Computed values

demicheleite-(Br) (BiSBr) by r2SCAN+D4 -> volume 28 Å³/atom; vs lab value: volume 26.00 Å³/atom (diffraction)
Mg5Zn in Pmma by r2SCAN -> density of states within about 0.4 eV of the Fermi level 0.342 states/eV per atom
ordered CuZn0.5Cd0.5GaS3 in P1, +2.4% (001) biaxial strain by evGW0@PBEsol -> theoretical band gap 1.1 eV
Ga2AlPSe3 in Cm, fixed Ga2AlAsSe3 cell by HSE06 -> mean distance to the nearest neighbour 2.382 Å, mean distance from the P site to its 4 nearest neighbours 2.407 Å